First-principles data

the titanium niobium mercury carbide Ti2NbHgC (space group No. 123) was studied in GGA-PBE, where its magnetic moment equals 0.00 μ_B/atom.

Within optB86b-vdW, Si2H2BrCl (space group Pm) is found to have an E_f of -0.41 eV per atom.

Within HSE, ThAu2As2 (space group P-3m1) is found to have an E_f of -0.69 eV per atom.

the barium gold hydride BaAu2H4 (space group No. 164) was studied in r²SCAN, where its density equals 8.36 g/cm3, its cohesion energy equals 2.95 eV per atom and its DOS at the Fermi level equals 0.083 per eV per atom.

Within GGA-PBEsol, the calcium cobalt platinum silicide CaCoPt2Si2 (space group No. 65) is found to have a ξ0 (clean limit) of 7023 nm, a λ⟨ω²⟩ of 189 meV², a λL (clean limit) of 40 nm and a logarithmic average phonon frequency ω_log of 15.4 meV.

the molybdenum cobalt gallium boride Mo2CoGa2B2 (space group No. 65) was studied in a learned potential, quasi-harmonic to first order, on a structure that the potential relaxed and DFT didn't, where its orientationally averaged coefficient of linear thermal expansion α at 300 K from a machine-learned interatomic potential equals 10.0 ×10⁻⁶ K⁻¹, its MLIP-predicted mean CLTE, 300 K to 1000 K equals 11.0 ×10⁻⁶ K⁻¹, its average Grüneisen parameter at 300 K from a machine-learning potential equals 2.08, its constant-volume temperature derivative of pressure at 300 K from a machine-learned force field equals 6.20 MPa/K, its lattice thermal expansion coefficient (1/a)(da/dT) at 300 K with an ML potential equals 9.1 ×10⁻⁶ K⁻¹ and its coefficient of thermal expansion in the b direction at 300 K calculated with a machine learning interatomic potential equals 10.3 ×10⁻⁶ K⁻¹.

Within r²SCAN, the osmium antimonide OsSb2 (space group No. 58) is found to have an atomic volume of 21.7 Å³ per atom. Experimentally, it has a volume of 21.26 Å³/atom (diffraction).

Within r²SCAN+rVV10, the sodium barium tin antimonide NaBa3SnSb (space group No. 31) is found to have a magnetic moment of 0.00 μ_B/atom.

Within r²SCAN, LuAuIn intermetallic (space group No. 187) is found to have a magnetic moment of 0.00 μ_B/atom.

Within r²SCAN, Ba5Hf3Sb2O15 (space group C2/m) is found to have an E_f of -3.07 eV per atom.

Within r²SCAN+D4, HgBiO2Br (space group No. 11) is found to have an atomic volume of 20.8 Å³ per atom.

the strontium rhodium iridium boride Sr2RhIr4B4 (space group No. 69) was studied in r²SCAN, where its E_f equals -0.65 eV per atom.